DFT results

According to MACE-MPA-0 (machine-learned potential), monoclinic ScLaO<sub>2</sub> (C2/m) has a volume of 20 Å^3/atom.
At the DFT-PBEsol level, orthorhombic AlRu<sub>2</sub>La<sub>2</sub> (Immm) shows a volume of 21 Å^3/atom.
According to SevenNet-l3i5 (machine-learned potential), rhombohedral Ti<sub>3</sub>Al<sub>4</sub>O<sub>12</sub> (R-3) has a volume of 10 Å^3/atom.
According to r2SCAN+rVV10, monoclinic AlIn<sub>2</sub>Sr<sub>2</sub> (C2/m) has a volume of 30 Å^3/atom.
At the HISS level, Au3Ag3In2 (Pmmm) shows a volume of 18 Å^3/atom.
According to DFT-PBEsol, rhombohedral SrCaZrPbO6 (R3) has a volume of 14 Å^3/atom.
At the DFT (r2SCAN) level, trigonal BiSrAsS<sub>6</sub> (P312) shows a volume of 26 Å^3/atom.
According to hybrid DFT (HSE06), monoclinic LaTeO<sub>4</sub>F (C2/m) has a volume of 19 Å^3/atom.
At the hybrid DFT (HSE06) level, orthorhombic Mo<sub>2</sub>TiSi<sub>6</sub> (C222) shows a volume of 13 Å^3/atom.
According to DFT (r2SCAN), SrMg3SnN4 (Cm) has a volume of 14 Å^3/atom.
At the vdW-DF-C09 level, orthorhombic CdNa<sub>2</sub>Br<sub>4</sub> (Cmmm) shows a volume of 28 Å^3/atom.
Measurements on TiN (Fm-3m) find a volume of 9.49 Å³/atom (diffraction). At the MACE-MPA-0 (machine-learned potential) level, hexagonal TiN (titanium(III) nitride) (P-62m) shows a volume of 10 Å^3/atom.
According to DFT-PBEsol, tetragonal ordered Mg<sub>0.6</sub>Hg<sub>0.4</sub>Se (I-4m2) has a volume of 27 Å^3/atom.
At the rVV10 level, monoclinic CaRe<sub>2</sub>O<sub>8</sub> (calcium perrhenate) (C2/m) shows a volume of 16 Å^3/atom.
According to DFT (r2SCAN), triclinic ZnAg<sub>2</sub>SiS<sub>2</sub>Se<sub>2</sub> (P1) has a volume of 22 Å^3/atom.
At the DFT (r2SCAN) level, HfTiN2Se (C2/m) shows a volume of 14 Å^3/atom.
According to HSE12s, monoclinic Ir<sub>3</sub>Co<sub>5</sub>RhTi<sub>3</sub> (P2/m) has a volume of 12 Å^3/atom.
According to MACE-MPA-0 (machine-learned potential), tetragonal VNb<sub>2</sub>HfC<sub>4</sub> (I4/mmm) has a volume of 11 Å^3/atom.
According to r2SCAN+rVV10, orthorhombic SrKBr<sub>3</sub> (Cmcm) has a volume of 34 Å^3/atom.
According to DFT (r2SCAN), cubic MgBa<sub>2</sub>H<sub>6</sub> (Fm-3m) has a volume of 15 Å^3/atom.
At the DFT (r2SCAN) level, monoclinic Sc<sub>8</sub>C<sub>2</sub>O (C2/m) shows a volume of 18 Å^3/atom.
At the DFT (r2SCAN) level, trigonal PtIrRaSe<sub>6</sub> (P312) shows a volume of 30 Å^3/atom.
When AlSb (F-43m) is measured, the volume is 28.86 Å³/atom (diffraction). According to optB88-vdW, AlSb (aluminium antimonide) has a volume of 31 Å^3/atom.
At the GAM level, LaYMg2Cd4 (P4/mmm) shows a volume of 26 Å^3/atom.
At the PET-OMat-S (machine-learned potential) level, triclinic Al<sub>8</sub>Au<sub>4</sub>Pt<sub>3</sub>Ag (P1) shows a volume of 17 Å^3/atom.
According to vdW-DF, orthorhombic CrSCl (chromium thiochloride) (Pmmn) has a volume of 22 Å^3/atom.
At the DFT (r2SCAN) level, Nb2WSi3Ge3 (C2) shows a volume of 15 Å^3/atom.
At the DFT-PBEsol level, triclinic In<sub>4</sub>Au<sub>2</sub>Pd (P-1) shows a volume of 21 Å^3/atom.
At the DFT (r2SCAN) level, tetragonal RuSrGe<sub>3</sub> (I4mm) shows a volume of 20 Å^3/atom.
At the DFT (r2SCAN) level, hexagonal Ca<sub>3</sub>As<sub>2</sub>P (P-62m) shows a volume of 26 Å^3/atom.
According to DFT-PBEsol, tetragonal Pb<sub>2</sub>Pt<sub>5</sub>Hf (I4/mmm) has a volume of 18 Å^3/atom.
At the DFT-PBEsol level, monoclinic Pb<sub>3</sub>S<sub>2</sub>Se (P2<sub>1</sub>/m) (remark: doubtful: it relaxed to a cell whose proportions differ from the given one's by over 8%) shows a volume of 27 Å^3/atom.